formula & space group & system & theory & volume [Å³/atom] & observed \\
\hline
ordered Si₀.₅Ge₂.₅N₄ & Pm, no. 6 & +0.75% uniaxial strain along [001] & DFT-PBEsol & 12 & - \\
ZrGeO4 & P21/c & - & DFT (r2SCAN) & 11 & ZrGeO4 (I41/a): volume 10.41 Å³/atom (diffraction) \\
ordered Cd₀.₅Zn₀.₅Se₀.₅Te₀.₅ & P3m1, no. 156 & -3% uniaxial strain along [1-100] & PET-MAD-S 1.6 (machine-learned potential) & 28 & - \\
Mo₂O₉W & P3̄m1, no. 164 & - & PET-OMat-S (machine-learned potential) & 14 & - \\
ordered CdSe₀.₅Te₀.₅ & P3m1, no. 156 & - & DFT (LDA) & 30 & - \\
Mn₂Sb₂Te₅ & P3̄m1, no. 164 & no spin & rev-vdW-DF2 & 25 & - \\
Cs2AgSbI6 & P4/mmm & -2.25% uniaxial strain along [110] & DFT-PBE & 45 & - \\
BFe₂GeY & Cmcm, no. 63 & - & DFT-PBE & 14 & - \\